DFT results

RuKIO6 [P312, no. 149]; r²SCAN; volume: 16 A^3/atom
La6Pd5Pt [Immm]; r²SCAN; volume: 25 A^3/atom
PdMgLa2 [P4/mmm, no. 123]; r²SCAN; volume: 28 A^3/atom
V4HgCl8 [C2/m, no. 12]; r2SCAN+U; volume: 23 A^3/atom
Ga3InIr4La2 [P-4m2, no. 115]; r²SCAN; volume: 20 A^3/atom
La2Pd4Zn3Ge [P-4m2]; r²SCAN; volume: 19 A^3/atom
Pu2SeF4 [R-3m, no. 166]; r²SCAN; volume: 16 A^3/atom
K2RbSbCl6 [R3, no. 146]; r2SCAN+rVV10; volume: 33 A^3/atom
ThAuLiTe3 [Cmcm, no. 63]; r2SCAN+rVV10; volume: 30 A^3/atom
Ga2Fe5Si [I4/mmm, no. 139]; r²SCAN; volume: 12 A^3/atom
Ni4MnY [F-43m, no. 216]; r²SCAN; volume: 14 A^3/atom
Li5NbO5 [C2/m]; r²SCAN; volume: 10 A^3/atom
RhBa6O [P-31m, no. 162]; r2SCAN+rVV10; volume: 46 A^3/atom
SnY4TeSe2 [P2/m, no. 10]; r2SCAN+rVV10; volume: 27 A^3/atom
A15 Cr; r²SCAN; volume: 11 A^3/atom; vs measured: Cr (Im-3m): volume 11.99 Å³/atom (diffraction)
kagome Bi5Ti3Cs; r2SCAN+rVV10; volume: 30 A^3/atom
CoWB [P21/m, no. 11]; r²SCAN; volume: 10 A^3/atom; vs measured: CoWB (Pnma): volume 10.20 Å³/atom (diffraction)
LaPbKBr6 [P-31c, no. 163]; r2SCAN+rVV10; volume: 38 A^3/atom
Hg2Ni2Gd3 [Cmmm, no. 65]; r²SCAN; volume: 22 A^3/atom
La8Mg2Zn [C2/m]; r²SCAN; volume: 33 A^3/atom
La3MgPd12 [P4/mmm]; r²SCAN; volume: 18 A^3/atom
C11H10F2O2 [P-1]; r2SCAN+rVV10; volume: 9 A^3/atom
Al3Ni4Si [P4/mmm, no. 123]; r²SCAN; volume: 12 A^3/atom
MoCoRu2 [P4/mmm]; r²SCAN; volume: 13 A^3/atom